Computed values

Within r²SCAN+rVV10, BaAg2GeS4 [P3121] is found to have a mean atomic volume of 24.1 Å3/atom. In the lab, BaAg2GeS4 (I-42m) shows a volume of 23.36 Å³/atom (diffraction).